Simulation summary

DFT-r2SCAN run on Bi2CaBaO4I2 in Amm2 finished: mean atomic volume = 24 A^3/atom
GAM run on CuNiRhHf in Pmmm, (001)-plane biaxial strain: +1.6% finished: mean atomic volume = 15 A^3/atom
PET-OMAD-S+D3(BJ) (machine-learned potential) run on GeSiC2 in R3m, at a pressure of 10 GPa finished: mean atomic volume = 11 A^3/atom
DFT-PBEsol run on HgMg3S2Te2 in Cm finished: mean atomic volume = 28 A^3/atom
DFT-PBEsol run on MgAs2O6 in P-31m, -2.4% uniaxial strain along [11-20] finished: mean atomic volume = 10 A^3/atom
SevenNet-0 (machine-learned potential) run on grossite Al4CaO7 finished: mean atomic volume = 13 A^3/atom; vs observed: volume = 12.40 Å³/atom (diffraction)
DFT-PBEsol run on Pb4GeSn3 in Cmm2, +2.4% uniaxial strain along [001] finished: mean atomic volume = 37 A^3/atom
r²SCANh run on Zn3Hg2Se4Te in R3m, at a pressure of 2 GPa finished: mean atomic volume = 26 A^3/atom
MACE-MPA-0 (machine-learned potential) run on Zn3Cd2O5 in R3m finished: mean atomic volume = 14 A^3/atom
DFT-PBEsol run on ZrMgN2 in R-3m, (0001)-plane biaxial strain: -1% finished: mean atomic volume = 11 A^3/atom
PET-OMAD-S (machine-learned potential) run on TiSe in P63/mmc finished: mean atomic volume = 16 A^3/atom; vs observed: volume = 17.06 Å³/atom (diffraction)
DFT-PBEsol run on MoW2GeC4 in P3m1 finished: mean atomic volume = 12 A^3/atom
vdW-DF3-opt1 run on RbIF2 in P63/mmc finished: mean atomic volume = 28 A^3/atom
DFT-PBEsol run on InPd2Pt2 in Immm finished: mean atomic volume = 16 A^3/atom
HISS run on CdO in Fm-3m, -0.8% biaxial strain in the (001) plane finished: mean atomic volume = 13 A^3/atom; vs observed: unstrained CdO (Fm-3m): volume = 12.94 Å³/atom (diffraction)
DFT-r2SCAN run on MgHg2Zn2Te5 in R3m finished: mean atomic volume = 32 A^3/atom
DFT-PBEsol run on HfTaNbC2 in Imm2, +2% biaxial strain in the (001) plane finished: mean atomic volume = 14 A^3/atom
Stillinger-Weber (force field) run on Hg3CdSe2Te2 in Pmm2 finished: mean atomic volume = 31 A^3/atom
DFT-HSE06 run on niggliite (SnPt) finished: mean atomic volume = 20 A^3/atom; vs observed: volume = 19.78 Å³/atom (diffraction)
DFT (LDA) run on β-PbO in Pbcm, +1% biaxial strain in the (100) plane finished: mean atomic volume = 18 A^3/atom; vs observed: unstrained PbO (Pbcm): volume = 19.30 Å³/atom (diffraction)
PET-OMat-S (machine-learned potential) run on Sc2Ni2Sn in Immm finished: mean atomic volume = 17 A^3/atom; vs observed: Sc2Ni2Sn (P4/mbm): volume = 17.00 Å³/atom (diffraction)
DFT-PBEsol run on La3RhZn2 in P4/mmm finished: mean atomic volume = 24 A^3/atom
DFT-PBEsol run on Bi2In4Ca in C2/m finished: mean atomic volume = 27 A^3/atom
DFT-r2SCAN run on ZnAs in Pbca, -1.6% uniaxial strain along [010] finished: mean atomic volume = 19 A^3/atom; vs observed: unstrained ZnAs (Pbca): volume = 19.46 Å³/atom (100 K, diffraction)